Q: What does DFT-LDA give for a sheet of WMo₂S₆ in No. 8 (1 layer)?
A: The computed energy band gap is 1.7 eV.

As measured, bulk MgTe (F-43m) has a band gap of 3.67 eV (2 K).
Q: What does PBE0@PBE give for a MgTe(110) slab in No. 225 (4.2 Å film)?
A: The computed minimum direct band gap is 2.954 eV.

Experimentally, MoTe2 (P21/m) has a = 6.32, b = 3.469, c = 13.86 Å (1T' monoclinic, single crystal, 300 K, single-crystal X-ray diffraction, on the paper's own axes) and a density of 7.67 g/cm³ (β, monoclinic).
Q: What does PBE+D3(BJ) give for monoclinic MoTe₂?
A: The a-axis length is 6.335 angstrom, the b is 3.471 angstrom, the c-axis length is 13.27 angstrom, the density is 8.016 g/cm^3, the average distance from each atom to its closest neighbor is 2.729 angstrom and the angle β between the conventional lattice vectors a and c is 94.00 degrees.

Q: What does RPBE give for ZnPb in No. 123 (remark: doubtful: the k-mesh, or the interpolation on it, may be too coarse)?
A: The density of states N(E) averaged over approximately E_F ± 0.4 eV is 0.460 states/eV per atom.

Task: estimate the PBE+D3(BJ) result for a sheet of ordered TiS₁.₅Se₀.₅ in No. 8 (3 layers) (remark: doubtful).
Answer: valence band maximum below the vacuum level 6.0 eV

Q: What does hybrid DFT (HSE06) give for ordered BeSe₀.₇₅S₀.₂₅ in No. 215?
A: The computed energy band gap is 3.5 eV.

Q: What does PET-OMAD-S (machine-learned potential) give for the (110) surface of Li2AgSn in F-43m (9.3 Å film)?
A: The surface energy is 0.7 J m-2.

When SiO2 (phase not stated) is measured, the electron affinity is 0.9 eV.
Q: What does DFT (PBEsol) give for an alpha-cristobalite SiO₂(100) slab in No. 92 (7.6 Å film)?
A: The CBM depth below vacuum is 2.4 eV.

Task: estimate the DFT-LDA result for Y₃ScCu₄ in No. 229 (remark: doubtful: the cell and its end members may not have kept one structure).
Answer: YCu–ScCu mixing energy (Pm3̄m endmembers as reference) 20.42 meV/atom

As measured, CdS (P63mc) has an electron affinity of 4.5 eV.
Task: estimate the DFT (PBEsol) result for a wurtzite CdS(112̄0) slab in No. 186 (6.2 Å film).
Answer: CBM depth below vacuum 4.0 eV

Task: estimate the DFT (PBE) result for a sheet of ordered Sb₂Se₁.₅Te₀.₇₅S₀.₇₅ (remark: doubtful: it includes the strain energy of another functional's geometry).
Answer: ΔE_mix vs. isostructural 2D Sb₄Se₃Te₃ and 2D Sb₄Se₃S₃ 7.958 meV/atom

Task: estimate the DFT (PBE) result for ordered Sb₂Se₀.₅S₀.₅Te₂ in No. 6.
Answer: ΔH_f -0.1 eV atom⁻¹

Q: What does DFT (r2SCAN) give for an Au₉HgSn₂(100) slab in No. 5 (8.7 Å film)?
A: The computed energy band gap is 0.0 eV.

Q: What does DFT-LDA give for Cu₅Al in No. 10?
A: The atomic volume is 12 Å³/atom.

Task: estimate the WC result for TiNbO₄ in No. 119.
Answer: net magnetic moment μ 0.1 μB/atom

Q: What does rSCAN give for BiSbSeTe₂ in No. 12 (remark: doubtful: the gap is so narrow that the bands may be crossed or inverted)?
A: The computed minimum direct band gap is 0.056 eV.

Task: estimate the rev-vdW-DF2 result for Al on the Ge site (site 3 of 3) in a sheet of GeAs (16.7% Al).
Answer: workfunction 5.3 eV

Q: What does DFT (PBEsol) give for an ordered MgS₀.₅Te₀.₅(112̄0) slab in No. 156 (6.4 Å film)?
A: The average distance from each atom to its closest neighbor is 2.520 angstrom, the film thickness (nucleus to nucleus) is 5.048 angstrom and the shortest interatomic distance d_min is 2.357 angstrom.

Task: estimate the DFT (r2SCAN) result for Hf on the Zr site (next to 6 N) in Zr₄CN₃ in No. 166 (25% Hf).
Answer: density of states N(E) averaged over approximately E_F ± 0.4 eV 0.286 states/eV per atom

Q: What does DFT (PBE) give for the (001) surface of Ru in Fm-3m (3.8 Å film)?
A: The surface energy is 2.9 J m-2.

Q: What does DFT (r2SCAN) give for neutral Zn on the Hg site in ordered Mg₀.₅Hg₀.₂₅Zn₀.₂₅O in No. 38 (32-atom cell, from the pure elements)?
A: The defect formation enthalpy ΔH_f is -2.9 eV.

Task: estimate the MACE-MPA-0 (machine-learned potential) result for Ta₂VC₃ in No. 71.
Answer: atomic volume 11 Å³/atom

Task: estimate the DFT (r2SCAN) result for a neutral Sr vacancy in ordered SrZr₀.₅Ti₀.₅O₃ in No. 87 (40-atom cell).
Answer: average outward displacement of the defect's nearest neighbors 0.117 angstrom and largest atomic shift in the host crystal 0.232 angstrom

Task: estimate the MACE-MPA-0 (machine-learned potential) result for Fe₂CoNi in No. 47.
Answer: VRH shear modulus G 50.36 GPa and aggregate Young's modulus Y (VRH) 135.6 GPa